DFT results

Nb₂TiO₆ (space group C2/c, monoclinic) by MACE-MPA-0 (machine-learned potential) (remark: without LO-TO splitting) => highest phonon wavenumber at q = 0 (without LO–TO splitting) 567 1/cm
bismuth selenide bromide (space group P2₁/m, monoclinic) by HSE06+D3 => calculated Eg (direct) 2.308 eV; vs experiment: BiSeBr (Pnma): smallest direct gap = 1.54 eV (film, room-temperature photoluminescence peak)
AlTaN₂O (space group P4mm, tetragonal), at 10 GPa by HSE12s+SOC => elastic Debye temperature θD 420.2 K
La₂O₂Cl₅ (space group Cmmm, orthorhombic) by MACE-MPA-0 (machine-learned potential) (remark: doubtful: it relaxed to a cell whose proportions differ from the given one's by over 8%) => wavenumber of the lowest-lying optical phonon at the Brillouin zone centre (negative if imaginary) -133.8 1/cm